Computed values

With r2SCANh, we obtain for TiO2(B) a formation enthalpy of -3.3 eV atom⁻¹. Measurements on TiO2 (P42/mnm) find a formation enthalpy of -943.9 kJ/mol (298 K, CODATA review of thermochemical data).
With r2SCAN, we obtain for Ca2CuO3 (Pmmm) a formation enthalpy of -2.4 eV atom⁻¹.
Calculations on RhO(OH) (Pca21) with r2SCAN+D4 yield a formation enthalpy of -1.0 eV atom⁻¹.
With r2SCAN+rVV10, we obtain for PbTaO4 (C2/c) a formation enthalpy of -2.3 eV atom⁻¹.
Calculations on LiCrVO4 (Imma) with r2SCAN+U yield a formation enthalpy of -2.4 eV atom⁻¹.
With r2SCAN, we obtain for Zn2InCr3O8 (C2) a formation enthalpy of -2.1 eV atom⁻¹.
Calculations on SiOCl2 (P-1) with r2SCAN+D4 yield a formation enthalpy of -2.0 eV atom⁻¹.
Calculations on HfC (P6_3/mmc) with r2SCAN yield a formation enthalpy of -0.5 eV atom⁻¹. Experiment gives HfC (Fm-3m) a formation enthalpy of -54.2 kcal/mol, or -1.18 eV/atom (298 K).
With r2SCAN, we obtain for C14 TiZn2 a formation enthalpy of -0.3 eV atom⁻¹.
With HSE06, we obtain for RaBaPbTeO6 (I-4) a formation enthalpy of -1.9 eV atom⁻¹.
Calculations on ThOF2 (P6_3/m) with r2SCAN yield a formation enthalpy of -4.3 eV atom⁻¹. Measurements on ThOF2 (phase not stated) find a formation enthalpy of -1665.2 kJ/mol (298 K).
Calculations on TiFe2Zn (I4/mmm) with r2SCAN yield a formation enthalpy of 0.0 eV atom⁻¹.